Benchmark for TbVO2(SeO3)2 (P21/m)

Volume
- calculated, r2SCAN meta-GGA: 13.07 Å³/atom
- lab: 13.14 Å³/atom (293 K, diffraction)